Compound & Space group & Method & Remark & Calculated band gap [eV] & experiment \\
\hline
monoclinic K$_2$Sn$_3$Br$_8$ & C2/m & HSE & - & 3.22 & - \\
Tl2Cu3(SeO3)6 & P-1 & r2SCAN+U & - & 2.09 & - \\
orthorhombic silver tellurate (Ag$_2$TeO$_4$) & Fddd & HSE & - & 1.09 & - \\
monoclinic C$_{16}$H$_{12}$F$_4$N$_2$ & P2$_1$/c & r2SCAN+rVV10 & - & 3.42 & - \\
cubic ZrIrPdSn & F$\bar{4}$3m & r²SCAN & - & 0.00 & - \\
BaMg2S3 & Immm & HSE & - & 2.94 & - \\
orthorhombic BaHoCuTe$_3$ & Cmcm & HSE & 4f levels left out & 1.12 & - \\
Ba5TaN5 & Pbcm & HSE & - & 1.91 & - \\
orthorhombic Pd$_3$InSb$_2$ & Cmcm & r²SCAN & - & 0.00 & - \\
Ca3B2S6 & C2/c & HSE & - & 3.18 & - \\
trigonal EuGaTeO$_6$ & P$\bar{3}$1c & r²SCAN & - & 0.53 & - \\
Ge3SeS2 & P21/m & GW (G0W0@r2SCAN) & - & 1.01 & - \\
BaAgCuSe2 & Cmme & HSE & - & 1.85 & - \\
trigonal Rb$_3$CaZn$_2$F$_9$ & P$\bar{3}$m1 & HSE & - & 7.35 & - \\
Nb-1212 (Sr$_2$GdCu$_2$NbO$_8$) & I4/mcm & r²SCAN & - & 0.57 & - \\
orthorhombic ScFeIr & Imma & r²SCAN & - & 0.00 & - \\
orthorhombic YGaS$_3$ & Ama2 & GW (G0W0@r2SCAN) & - & 3.47 & - \\
triclinic C$_{14}$H$_{10}$FN$_3$O & P$\bar{1}$ & HSE & - & 2.47 & - \\
vacancy-ordered double perovskite rubidium hexaiodoplatinate & - & GW (G0W0@r2SCAN) & - & 1.72 & optical gap = 1.33 eV (powder) \\
tetragonal Ca$_2$Pd$_4$AgGa$_3$ & P$\bar{4}$m2 & r²SCAN & - & 0.00 & - \\
rhombohedral tin sesquiselenide (Sn$_2$Se$_3$) & R$\bar{3}$c & HSE & - & 0.00 & - \\
monoclinic ordered Cd$_{0.5}$Zn$_{0.5}$Te & Cm & HSE & - & 1.84 & - \\
triclinic C$_{14}$H$_8$N$_2$O$_8$ & P$\bar{1}$ & HSE & - & 3.53 & - \\
tetragonal Cs$_2$CuF$_4$ & I4/mmm & HSE & - & 5.13 & - \\
orthorhombic Gd$_3$AsSe$_2$ & Immm & HSE & - & 0.00 & - \\
TiVTc2 & Fm-3m & r²SCAN & - & 0.00 & - \\
C4H18Ca2Cl4O8 & P21/c & HSE & - & 6.79 & - \\
monoclinic Sr$_2$CuNpO$_6$ & C2/m & r²SCAN & - & 1.15 & - \\
tetragonal Mg$_5$PdSn & P4/mmm & r²SCAN & - & 0.00 & - \\
rhombohedral Ba$_2$SrTeO$_6$ & R$\bar{3}$ & GW (G0W0@r2SCAN) & - & 6.04 & - \\
monoclinic Li$_2$MnTiSe$_4$ & P2/m & HSE & - & 0.00 & - \\
tetragonal NbPd$_7$ & I4/mmm & r²SCAN & - & 0.00 & - \\